Task: estimate the GGA-PBEsol result for Fe13Mn3 (P4/mmm).
Answer: ρ 8.600 g/cm^3, mean NN distance 2.405 Å, unit-cell parameter a 5.577 Å, length of lattice vector c 5.530 Å and mean distance d_avg of the 8 nearest atoms from the Mn site 2.406 Å

Q: What does GGA-PBEsol give for HgPbSTe (P3m1)?
A: The ρ is 7.205 g/cm^3, the mean NN distance is 2.715 Å, the unit-cell parameter a is 4.800 Å, the length of lattice vector c is 6.553 Å and the mean distance d_avg of the 4 nearest atoms from the Pb site is 2.859 Å.

Q: What does GGA-PBE give for Cd2GeO6Sn (R3)?
A: The ρ is 7.162 g/cm^3, the mean NN distance is 2.014 Å, the unit-cell parameter a is 5.483 Å, the length of lattice vector c is 13.68 Å and the mean distance d_avg of the 3 nearest atoms from the Cd site is 2.224 Å.

Task: estimate the GGA-PBE result for In2O5Si (Pnma).
Answer: ρ 5.078 g/cm^3, mean NN distance 1.802 Å, unit-cell parameter a 8.563 Å, length of lattice vector b 6.533 Å, length of lattice vector c 7.896 Å and average distance from the In site to its first coordination shell 2.152 Å

Task: estimate the r²SCAN result for Au2BiCuIn (P3m1).
Answer: ρ 12.28 g/cm^3, mean NN distance 2.756 Å, unit-cell parameter a 4.561 Å and mean distance d_avg of the 5 nearest atoms from the Bi site 2.877 Å

Q: What does GGA-PBEsol give for ordered CdS0.6Se0.4 (R3m)?
A: The ρ is 5.185 g/cm^3, the mean NN distance is 2.555 Å, the unit-cell parameter a is 4.196 Å, the length of lattice vector c is 51.43 Å and the mean distance d_avg of the 4 nearest atoms from the Cd site is 2.571 Å.

Q: What does GGA-PBE give for Tl2Te5 (I4/m)?
A: The ρ is 6.583 g/cm^3, the mean NN distance is 2.963 Å, the unit-cell parameter a is 8.315 Å, the length of lattice vector c is 7.638 Å and the mean distance d_avg of the 4 nearest atoms from the Tl site is 2.949 Å.

Q: What does GGA-PBE give for Co2Ge4PdRu (Pm)?
A: The ρ is 8.768 g/cm^3, the mean NN distance is 2.423 Å, the unit-cell parameter a is 5.734 Å, the length of lattice vector b is 3.185 Å, the length of lattice vector c is 6.387 Å and the β (conventional cell) is 90.31 degrees.

Q: What does PBE+D3(BJ) give for S2Si (P21/c)?
A: The ρ is 2.293 g/cm^3, the mean NN distance is 2.136 Å, the unit-cell parameter a is 6.153 Å, the length of lattice vector b is 7.691 Å, the length of lattice vector c is 5.821 Å and the β (conventional cell) is 104.2 degrees.
In the lab, S2Si (orthorhombic, Ibam) shows a density of 2.04 g/cm³.

Task: estimate the GGA-PBEsol result for CuFeSe2 (P-42m) (remark: not the ground state).
Answer: ρ 6.244 g/cm^3, mean NN distance 2.350 Å, unit-cell parameter a 5.227 Å, length of lattice vector c 5.399 Å and smallest separation between any copper atom and another atom 2.393 Å
As measured, CuFeSe2 (eskebornite, Pm-3m) has a density of 5.35 g/cm³ (directly measured).

Q: What does GGA-PBEsol give for CuIn3 (R-3m)?
A: The ρ is 7.863 g/cm^3, the mean NN distance is 2.799 Å, the unit-cell parameter a is 3.407 Å, the length of lattice vector c is 25.71 Å and the mean distance d_avg of the 12 nearest atoms from the In site is 3.201 Å.

Q: What does GGA-PBEsol give for O'3-MnNaO2?
A: The ρ is 4.240 g/cm^3, the mean NN distance is 2.023 Å, the unit-cell parameter a is 5.701 Å, the length of lattice vector b is 2.842 Å, the length of lattice vector c is 5.795 Å and the β (conventional cell) is 113.5 degrees.
As measured, it has a = 5.663, b = 2.86, c = 5.804 Å (X-ray powder diffraction, on the paper's own axes). As measured, MnNaO2 (β, Pmmn) has a density of 4.2 g/cm³.